Formula & Symmetry & System & Theory & Remark & Result & lab value \\
\hline
Al & R-3m & - & WC & - & DOS within ~0.4 eV of E$_F$ 0.239 states/eV per atom & - \\
CoFe$_2$ & R32 & - & MEAM (force field) & - & V/N 11.5 A^3/atom & - \\
anatase HfO$_2$ & - & - & DFT-LDA & - & heat of formation -3.96 eV/atom & HfO2 (phase not stated): formation enthalpy -1113.7 kJ/mol, or -3.8476 eV/atom \\
FeS$_2$ & Pnnm & at the lattice parameters of FeSe$_2$ & GGA-PBEsol & doubtful & directional harmonic mean hole mass ⟨1/m$_h$*⟩⁻¹ 1.732 m0 & - \\
TaVO5 & P21/m & - & optB86b-vdW & - & heat of formation -2.71 eV/atom & - \\
HfO$_7$Sr$_3$V & I4mm & - & GGA-PBEsol & - & heat of formation -3.09 eV/atom & - \\
CCrOTi & Cm & - & PW91 & - & V/N 9.7 A^3/atom & - \\
Zn2STe & P3m1 & at 1.5 GPa & GGA-PBEsol & - & frequency of the lowest Γ-point optical mode (negative values denote imaginary frequencies) 35.11 1/cm & - \\
NiPtSi$_2$ & Pmc2$_1$ & [010] axis strained uniaxially by +1% & GGA-PBE & - & distance from platinum to the furthest atom in its first coordination sphere 2.842 Å; avg. transverse strain ε$_T$ -0.322 % & - \\
Ag$_4$BrN & P-43m & - & PET-OMat-S (machine-learned potential) & - & C$_{11}$ 19.02 GPa; C$_{12}$ 45.88 GPa; C$_{44}$ -1.28 GPa & - \\
RuAl & P-6m2 & - & GGA-PBEsol & - & DOS within ~0.2 eV of E$_F$ 0.535 states/eV per atom; average band velocity magnitude at E$_F$ 6.124 10⁵ m/s & - \\
K4Cl3Br & R-3m & - & PET-MAD-S 1.6 (machine-learned potential) & without LO-TO splitting & highest phonon wavenumber at q = 0 (without LO–TO splitting) 195 1/cm & - \\
SiO2 & P6222 & -3% biaxial strain in the (0001) plane & GGA-PBEsol & doubtful & energy relative to the unstrained structure 11.37 meV atom⁻¹ & - \\
α-N$_4$Si$_3$ & - & under biaxial strain of -1.6% in the (0001) plane & PBE0@PBE & - & theoretical E$_g$ (direct) 7.215 eV & unstrained N4Si3 (P31c): optical gap 5.6 eV (powder, diffuse reflectance edge) \\
ordered NiSe$_{0.5}$S$_{0.5}$ & P-6m2 & [1-100]–[0001] shear strain: +1.8% & GGA-PBE & - & average nearest-neighbor distance ⟨d$_{NN}$⟩ 2.406 Å; distance from sulfur to the closest atom in its first coordination shell 2.381 Å; distance from sulfur to the furthest atom in its first coordination sphere 2.453 Å & - \\
BiClHf & - & sheet, +2% in-plane biaxial strain & GGA-PBE & doubtful & energy relative to the unstrained structure 7.218 meV atom⁻¹ & - \\